Simulation summary

Compound & Symmetry & Theory & V/N [A^3/atom] & observed \\
\hline
orthorhombic CoSi₂Zr₃ & Pnma & r2SCAN meta-GGA & 17.7 & - \\
Co2N & Pnnm & DFT (PBEsol) & 8.8 & volume 9.52 Å³/atom (diffraction) \\
cubic Pb₃Pt₁₂Sn & Im3̄m & vdW-DF2 & 19.6 & - \\
tetragonal Sn₂V & I4/mcm & r2SCAN meta-GGA & 20.1 & Sn2V (Fddd): volume 20.24 Å³/atom (diffraction) \\
monoclinic Al₈As₁₂GaIn₃ & Cm & r2SCAN meta-GGA & 24.1 & - \\
monoclinic Au₆BiIn₂Sb₃ & Pm & DFT (PBEsol) & 23.0 & - \\
FeAsSe & P21/c & PET-OMat-S (machine-learned potential) & 16.0 & - \\
TiNb3CN3 & R3m & SevenNet-0 (machine-learned potential) & 10.9 & - \\
monoclinic Hg₂Mg₃Se₃Te₂ & Cm & PET-OMat-S (machine-learned potential) & 31.1 & - \\
monoclinic Al₈MoTaTi₂ & Pm & PET-OMAD-S (machine-learned potential) & 15.4 & - \\
Li2Ga2S2TeSe & P1 & DFT (PBEsol) & 22.7 & - \\
BiSb3W2O12 & Cm & PET-OMAD-S (machine-learned potential) & 13.7 & - \\
ThCr2Si2-type As₂BaRu₂ & I4/mmm & r2SCAN meta-GGA & 21.5 & - \\
monoclinic Ca₂InLaSe₄ & P2/m & HSE06 hybrid DFT & 28.6 & - \\
monoclinic NiSi₂Zr₂ & C2/m & DFT (PBEsol) & 15.7 & - \\
orthorhombic strontium peroxide (SrO₂) & Immm & DFT (PBEsol) & 15.0 & SrO2 (I4/mmm): volume 13.76 Å³/atom (diffraction) \\